Simulation summary

- Sn2GeTe3 (space group Pnma): r²SCAN+rVV10 max. principal κL (300 K, BTE, r2SCAN) 1.59 W/m·K
- In2GaAl2O6N (space group P63mc, no. 186), temperature: 300: r²SCAN max. principal κL (300 K, BTE, r2SCAN) 30.80 W/m·K, average lattice thermal conductivity κL at 300 K without isotope scattering (Boltzmann transport equation, r2SCAN) 26.88 W/m·K, four-phonon contribution to the total scattering rate of heat-carrying phonons at 300 K (BTE, r2SCAN) 2.9 %, MFP below which phonons contribute 50% of κ_lat at 300 K (r²SCAN, BTE) 98.0 nm, κL along a at 300 K (BTE, r2SCAN) 30.80 W/m·K, κph(300 K) parallel to b from the Peierls–Boltzmann equation at the r²SCAN level 30.80 W/m·K
- ZnGa2GeN4 (space group P-42m, no. 111), temperature: 300, grain: 20: r²SCAN max. principal κL (300 K, BTE, r2SCAN) 92.69 W/m·K, average lattice thermal conductivity κL at 300 K without isotope scattering (Boltzmann transport equation, r2SCAN) 106.00 W/m·K, four-phonon contribution to the total scattering rate of heat-carrying phonons at 300 K (BTE, r2SCAN) 3.5 %, MFP below which phonons contribute 50% of κ_lat at 300 K (r²SCAN, BTE) 276.4 nm, κL along a at 300 K (BTE, r2SCAN) 88.67 W/m·K, κph(300 K) parallel to b from the Peierls–Boltzmann equation at the r²SCAN level 88.67 W/m·K
- Nb2SiTe4 (space group P21/c, no. 14), temperature: 300: r²SCAN+rVV10 max. principal κL (300 K, BTE, r2SCAN) 18.17 W/m·K, average lattice thermal conductivity κL at 300 K without isotope scattering (Boltzmann transport equation, r2SCAN) 12.48 W/m·K, four-phonon contribution to the total scattering rate of heat-carrying phonons at 300 K (BTE, r2SCAN) 3.0 %, MFP below which phonons contribute 50% of κ_lat at 300 K (r²SCAN, BTE) 110.0 nm, κL along a at 300 K (BTE, r2SCAN) 18.17 W/m·K, κph(300 K) parallel to b from the Peierls–Boltzmann equation at the r²SCAN level 16.85 W/m·K
- FeSe2 (space group Pa-3), temperature: 300: r²SCAN max. principal κL (300 K, BTE, r2SCAN) 19.60 W/m·K, average lattice thermal conductivity κL at 300 K without isotope scattering (Boltzmann transport equation, r2SCAN) 23.61 W/m·K, four-phonon contribution to the total scattering rate of heat-carrying phonons at 300 K (BTE, r2SCAN) 4.0 %, MFP below which phonons contribute 50% of κ_lat at 300 K (r²SCAN, BTE) 36.2 nm, κL along a at 300 K (BTE, r2SCAN) 19.60 W/m·K, κph(300 K) parallel to b from the Peierls–Boltzmann equation at the r²SCAN level 19.60 W/m·K; vs lab value: FeSe2 (Pnnm): thermal conductivity = 7.96 W/(m K) (polycrystal, 99.7% dense, 300 K, less the electrons' part, laser flash)
- cristobalite-type BAsO4 (space group I-4, no. 82), temperature: 300: r²SCAN max. principal κL (300 K, BTE, r2SCAN) 44.71 W/m·K, average lattice thermal conductivity κL at 300 K without isotope scattering (Boltzmann transport equation, r2SCAN) 42.34 W/m·K, four-phonon contribution to the total scattering rate of heat-carrying phonons at 300 K (BTE, r2SCAN) 11.0 %, MFP below which phonons contribute 50% of κ_lat at 300 K (r²SCAN, BTE) 82.7 nm, κL along a at 300 K (BTE, r2SCAN) 44.71 W/m·K, κph(300 K) parallel to b from the Peierls–Boltzmann equation at the r²SCAN level 44.71 W/m·K
- LaVO4 (space group P21/c, no. 14): r²SCAN max. principal κL (300 K, BTE, r2SCAN) 2.66 W/m·K
- ordered Cd0.15Zn0.85O (space group P-4, no. 81): r²SCAN max. principal κL (300 K, BTE, r2SCAN) 12.80 W/m·K